La2GaN3 (C2/c)
functional: r2SCAN
crystallographic density Dx: 6.92 g cm⁻³
signed distance to the hull of all other phases (positive above): -26 meV atom⁻¹
cohesive energy per atom: 5.44 eV atom⁻¹
observed: La2GaN3 (phase not stated): density = 6.97 g/cm³ (167 K, calculated from X-ray cell)

HfNi4Ag (F-43m)
functional: r2SCAN
shear modulus μ: 94 GPa
elastic modulus: 244 GPa

Tl3InTiGeO10 (P21/m)
functional: HSEsol
E_form: -1.53 eV atom⁻¹

Ni7Pd2B8 (C2/m), (001) surface, slab: large
functional: r2SCAN
DFT-r2SCAN adsorption energy of atomic hydrogen: -0.29 eV
DFT-r2SCAN adsorption energy of atomic sulfur: -1.07 eV
r2SCAN adsorption energy of H relative to that of S: 0.78 eV

LiV7O16 (Pm)
functional: r2SCAN+U
remark: the magnetic order is undecided
magnetic moment: 0.17 μB/atom

CdIn39Bi39O (Pm)
functional: r2SCAN+rVV10
shear modulus μ: 12 GPa
elastic modulus: 33 GPa

Hf3Bi2N2 (R-3m)
functional: r2SCAN+D4
shear modulus μ: 38 GPa
elastic modulus: 96 GPa

PdPt3Pb4 (P-3m1), (10-10) surface
functional: RPBE
remark: on (10−10), next to Pt
activation barrier Ea for dissociating gaseous CH4 on the surface, calculated with the RPBE functional: 1.61 eV
RPBE energy of the CH4 dissociation transition state relative to the gas-phase molecule and clean surface: 1.61 eV
dissociative chemisorption energy of CH4 with fragments on neighbouring sites at the RPBE level: 1.16 eV

Rb3Sc8S12 (P-3m1), (0001) surface
functional: r2SCAN+rVV10
specific surface energy: 0.48 J/m^2

InAl2Sb3 (Cmc21)
functional: r2SCAN
high-frequency dielectric constant ε∞ (r2SCAN): 11.08

MgInO(PO4) (Pnma)
functional: r2SCAN+rVV10
cell volume per atom: 12.0 A^3/atom

MgCd2ZnSe4 (I-4)
functional: r2SCAN
shear modulus μ: 19 GPa
elastic modulus: 50 GPa

orthorhombic barium disilicide (Pnma)
functional: evGW0 from r2SCAN
Eg^dir (evGW₀): 1.63 eV
observed: BaSi2 (Pnma): smallest direct gap = 1.39 eV (film, 500 nm, 295 K, direct absorption edge from photocurrent spectrum)

TiTa4N5 (P-62m)
functional: r2SCAN
cell volume per atom: 11.2 A^3/atom

InAl3Sb4 (P-4m2)
functional: r2SCAN+rVV10
magnetic moment: 0.00 μB/atom

BaV4O10 (C2/m), (001) surface
functional: r2SCAN
remark: on (001), next to O and V
r²SCAN barrier height Eb for dissociative chemisorption of gaseous H2: 1.58 eV
TS energy for H2 bond scission calculated with the r2SCAN meta-GGA: 1.58 eV
r²SCAN co-adsorption energy of adjacent H2 fragments: 1.49 eV